With PBE, we obtain for tetrairon nitride (space group Pm3̄m) ([001] axis strained uniaxially by -0.5%) (remark: doubtful) a V/N of 10.9 Å³/atom. In the lab, unstrained Fe4N (P-43m) shows a volume of 10.89 Å³/atom (diffraction).
With PBEsol, we obtain for Mo₄GaSe₄S₄ (space group Cm) ([001] axis strained uniaxially by -2.25%) a net magnetization of 0.06 μB/atom.
Calculations on CdZn5S5Se (space group P3m1) with PBEsol+D3(BJ) (remark: doubtful: it includes the strain energy of another functional's geometry) yield an E_form of -0.78 eV/atom.
Calculations on Ta₂CrMoP₄ (space group Pm) with PBEsol (remark: doubtful) yield a density of states N(E) averaged over approximately EF ± 0.2 eV of 0.546 states/eV per atom.